Simulation summary

At the DFT-PBEsol level, Ca₂Cu₂AsSb (P6̄m2, No. 187) shows a V/N of 21.0 Å3/atom. According to HISS, BaPbSr₂Hf₂S₈ (Amm2, No. 38) has a V/N of 26.1 Å3/atom. At the DFT (r2SCAN) level, V₅Ru₆Si (Cmmm, No. 65) shows a V/N of 13.1 Å3/atom. At the MACE-MPA-0 (machine-learned potential) level, Ru₂Ag₃Cu₃ (C2/m, No. 12) shows a V/N of 14.8 Å3/atom. According to DFT (LDA), MnS₂ (manganese disulfide) (P3̄m1, No. 164) has a V/N of 15.0 Å3/atom. In the lab, MnS2 (Pa-3) shows a volume of 18.76 Å³/atom (diffraction). At the DFT (LDA) level, Pb₃CdTe₄ (Cmmm, No. 65) shows a V/N of 31.1 Å3/atom. At the rev-vdW-DF2 level, SnInS₂Br (P2₁/m, No. 11) shows a V/N of 28.0 Å3/atom. According to r2SCAN+rVV10, CoAuSn4 (P4/mmm) has a V/N of 21.8 Å3/atom. At the DFT (r2SCAN) level, NaBaHgBi (F4̄3m, No. 216) shows a V/N of 33.8 Å3/atom. According to rMS-RPBEl, Fe (iron) (Fm3̄m, No. 225) (remark: doubtful) has a V/N of 12.0 Å3/atom. As measured, Fe (Im-3m) has a volume of 11.64 Å³/atom (10 K, diffraction). According to DFT (r2SCAN), MnWIr₆ (P6̄m2, No. 187) (remark: not the ground state) has a V/N of 14.2 Å3/atom. According to DFT (r2SCAN), BaAgSeF (P4/nmm, No. 129) has a V/N of 22.5 Å3/atom. At the DFT-PBEsol level, Ga₂AlBAs₄ (Cm, No. 8) shows a V/N of 20.2 Å3/atom. According to MACE-MPA-0 (machine-learned potential), Al₇RhNi₆Ag₂ (I4̄2m, No. 121) has a V/N of 13.3 Å3/atom. According to r2SCAN+D3(BJ)-ATM, Mg₄Cu₂Zn (R3̄m, No. 166) has a V/N of 17.2 Å3/atom. At the PET-OMat-S (machine-learned potential) level, TiCu₄ (I4/m, No. 87) shows a V/N of 12.7 Å3/atom. At the DFT-PBEsol level, Hf₅Ru₄Co (P4/mmm, No. 123) shows a V/N of 16.2 Å3/atom. At the DFT-PBEsol level, MnCr₃Ga₂ (Amm2, No. 38) shows a V/N of 11.9 Å3/atom. According to DFT (LDA), RbNa₂Bi (Fm3̄m, No. 225) has a V/N of 29.8 Å3/atom. According to DFT (r2SCAN), Hf₄Ag₃PdCu₄ (I4mm, No. 107) has a V/N of 16.5 Å3/atom. According to hybrid DFT (HSE06), Rb₂ReI₆ (Fm3̄m, No. 225) (remark: not the ground state) has a V/N of 43.1 Å3/atom. According to DFT-PBEsol, In₂GaAs₂Sb (P3̄m1, No. 164) has a V/N of 22.8 Å3/atom. According to DFT (r2SCAN), HfS (hafnium monosulfide) (I4₁md, No. 109) has a V/N of 17.1 Å3/atom. According to PET-OMat-S (machine-learned potential), Sr5MgIn4 (P4/mmm) (remark: doubtful: it relaxed to a cell whose proportions differ from the given one's by over 8%) has a V/N of 34.4 Å3/atom.